zinc-blende ZnS; r2SCANh; V/N: 19.6 Å^3/atom; vs experiment: volume 19.84 Å³/atom (diffraction)
NiAsO3 (space group P-31m); derived from the RPA on the spins' coupling (on r2SCAN+U's orbitals); RPA stabilisation of the most favourable antiparallel state with respect to the ferromagnet: 8 meV per magnetic atom
Ir2CrTiB2 (space group P-62m); r²SCAN; density ρ: 12.40 g/cm^3; signed distance to the hull of all other phases (positive above): 44 meV/atom; cohesive energy (E_coh): 6.44 eV/atom; Fermi-level density of states: 0.30 per eV per atom
Ni3MgH6 (space group R3); r²SCAN; magnetization M: 0.00 μB per atom
strontium manganese pyrophosphate (space group P21/c); r2SCAN+U; max. atomic moment: 4.17 μB; net magnetization: 0.00 T; energy by which FM order is favored over the best competing order: -1 meV per magnetic atom
TaMnCa2O6 (space group P21/m); r²SCAN; V/N: 11.8 Å^3/atom
A15 Nb3Sn (space group Pm-3n); r²SCAN; heat of formation: -0.23 eV/atom; vs experiment: NbSn0.3333 (alloy, Pm-3n): formation enthalpy -21.59 kJ/mol (298 K, Knudsen effusion mass spectrometry at high temperature)
ordered MgSe0.2S0.8 (space group C2/m), (201) facet; r²SCAN; surface energy γ: 0.62 J/m^2